{"formula": "TaNb2SbO10", "sg": "Pm", "xc": "vdW-DF-C09", "mean atomic volume [Å³/atom]": 14.1}
{"formula": "NbV2MoO6", "sg": "R3", "xc": "PW91", "remark": "doubtful: it includes the strain energy of another functional's geometry", "formation energy from the elements [eV per atom]": -2.30}
{"formula": "InGaSe3", "sg": "P63/mmc", "case": "on the lattice of InGaS3", "xc": "PBE+D3(BJ)", "DOS at the Fermi level [states/eV per atom]": 0.029}
{"formula": "In2GaAsSb2", "sg": "P3m1", "xc": "r²SCAN", "remark": "doubtful: the k-mesh, or the interpolation on it, may be too coarse", "G_VRH [GPa]": 18.83, "VRH Young's modulus [GPa]": 50.22, "elastic tensor component C11 [GPa]": 73.81, "elastic tensor component C12 [GPa]": 48.57, "VRH Poisson's ratio": 0.333, "empirically estimated Vickers hardness [GPa]": 2.844}
{"formula": "Au3Ag3Sn2", "sg": "Amm2", "xc": "PBE", "unit-cell parameter a [Å]": 5.089, "unit-cell parameter b [Å]": 5.984, "c lattice constant [Å]": 10.28, "crystallographic density D_x [g/cc]": 12.21, "nearest-neighbor distance averaged over all atoms [Å]": 2.927, "minimum first-shell distance around Au [Å]": 2.908}
{"formula": "rock-salt GeSe", "sg": "Fm-3m", "experiment": "GeSe (Pnma): volume 22.57 Å³/atom (diffraction)", "xc": "r²SCAN", "mean atomic volume [Å³/atom]": 22.1}
{"formula": "Mn2Co2N", "sg": "P4/mmm", "case": "+2% biaxial strain in the (110) plane, other dimensions held", "xc": "AM05", "net spin moment [μB/atom]": 1.40}
{"formula": "MgZnO2", "sg": "P3m1", "case": "+2% uniaxial strain along [0001]", "experiment": "Mg0.5Zn0.5O (alloy): band gap 4.5 eV (film, metastable solid solution)", "xc": "PBE", "computed bandgap energy [eV]": 1.65}